formula  symmetry  system  functional  remark  result  measured
orthorhombic GeSiO4  C222_1  neutral interstitial Si, 24-atom supercell  GGA-PBEsol  -  largest shift of a host atom 0.810 Å  -
rhombohedral Hf2Zr2CN3  R3m  -  SCAN  -  density of states within about 0.4 eV of the Fermi level 0.277 states/eV per atom  -
Sr2MgMoO6  I4/m  neutral Mg-on-Mo antisite, 40-atom cell, from the pure elements  GGA-PBE  doubtful  formation energy 7.81 eV  -
rhombohedral Ga2TeSe  R3m  two-dimensional structure, 2-layer stack  PET-OMat-S+D3(BJ) (machine-learned potential)  -  cleavage energy 0.32 J/m²  -
monoclinic Bi2Sb2S3Te3  Cm  -  r²SCAN  doubtful: it includes the strain energy of another functional's geometry  formation energy -0.21 eV per atom  -
Sb2OS2  -  two-dimensional structure  GGA-PBEsol  -  ionization potential 5.32 eV  -
trigonal Au3AgIn(11-20)  P3m1  d_slab = 4.6 Å  PET-OMAD-S (machine-learned potential)  -  surface energy 0.86 J/m²  -
monoclinic Ta2PdSe6  C2/m  neutral Pd-on-Ta antisite defect, 27-atom supercell  r2SCAN+rVV10  -  density of states within about 0.4 eV of the Fermi level 0.246 states/eV per atom  -
rhombohedral SiO2  R32  Sb atom occupying a Si lattice site, 1 in every 9 substituted  SevenNet-l3i5 (machine-learned potential)  -  substitution energy 5.84 eV  -
TaNbW2  P2/m  neutral Nb vacancy, 32-atom cell, from the pure elements  r²SCAN  -  formation energy 3.79 eV  -
cubic CsCl  Pm-3m  -  LDA  -  volume 31.4 Å³ per atom  volume 34.84 Å³/atom (diffraction)
orthorhombic MgCdHgTe3  Imm2  -  r²SCAN  -  mean electron effective mass 0.10 electron masses  -
NiFe  -  thin (001)-oriented layer, ~9 Å thick ({110} of the parent cubic lattice)  GGA-PBE  -  net magnetic moment 1.74 μB per atom  -
W  Im-3m  (110) surface, 8.9 Å film  EAM (force field)  -  surface energy 2.31 J/m²  W (Im-3m): mean surface energy 2.8 J/m² (solid-vapor surface)
trigonal Sr3Zn6Sb5As  P31m  -  GGA-PBEsol  -  volume 25.7 Å³ per atom  -
HfO2  Pca21  (100) surface, 7.8 Å film  HSE06@PBE  -  computed band gap 5.94 eV  bulk HfO2 (monoclinic, P21/c): band gap 6.0 eV (approximate)
monoclinic Mg3Zn2CdS3Se3  Cm  -  GGA-PBE  -  highest zone-centre vibration of the computed cell 331.4 cm⁻¹; energy of mixing from MgZnSSe and MgCdSSe in the R3m structure -3.662 meV/atom; hole mass (harmonic mean over directions) 0.441 m_e  -
hexagonal MoN(11-20)  P6_3/mmc  d_slab = 4.3 Å  GGA-PBEsol  -  work function 3.92 eV  MoN (phase not stated): work function 5.33 eV (capacitor top electrode material)
monoclinic MgZnO2(010)  Cm  d_slab = 6.6 Å  PET-MAD-S 1.6 (machine-learned potential)  -  surface energy 1.35 J/m²  -
SeS3  Im-3m  -  LDA  -  density of states within about 0.4 eV of the Fermi level 0.467 states/eV per atom  -
rhombohedral MgZn4S5(11-20)  R3m  d_slab = 5.8 Å  r²SCAN  -  surface energy 0.58 J/m²  -
H-phase Ti2AlC(11-20)  -  d_slab = 4.6 Å  optB88-vdW  -  computed band gap 0.00 eV  bulk Ti2AlC (MAX phase, P63/mmc): band gap 0 eV (a metal, no gap)
4H-ZnS  -  P atom occupying a S lattice site (site 2 of 2), 1 in every 16 substituted  GGA-PBE  doubtful: the moment doesn't fit the electron count, so bands are partly filled on this k-mesh  net spin moment of the cell 0.556 μB; largest spin moment on one atom 0.266 μB  -
monoclinic In4GaSb3As2  Cm  -  PBEsol+D3(BJ)  -  volume 30.2 Å³ per atom  -
cubic Ta2Si  Fm-3m  P atom occupying a Si lattice site, 1 in every 8 substituted  GGA-PBE  -  lattice constant a 6.034 Å; mean distance from the doped site to its 8 nearest neighbours 2.578 Å; change in volume per atom -0.631 %  -
tetragonal KLaMg2O4  P4/mmm  -  GGA-PBEsol  -  computed band gap 1.04 eV  -
NaLi3Nb4O12  R3  -  GGA-PBEsol  doubtful  hole mass (harmonic mean over directions) 2.563 m_e  -
tetragonal SnCuO2  P4mm  two-dimensional structure, 1-layer-thick film  PBE+D3(BJ)  doubtful  work function 5.06 eV  -
orthorhombic CdZnO2(010)  Pmc2_1  d_slab = 18.2 Å  GGA-PBE  -  surface energy 0.74 J/m²  -
rhombohedral Si2GeSn(11-20)  R3m  H-capped slab of thickness 6.2 Å  r²SCAN  -  ionization potential 4.86 eV  -
Ta2Sn2Se5S3  -  sheet  WC  -  computed band gap 0.00 eV  -
rhombohedral In3GaO6  R3  neutral interstitial In, 40-site supercell, all Δμ = 0 relative to the elemental phases  revPBE  doubtful: it includes the strain energy of another functional's geometry  formation energy 5.76 eV  -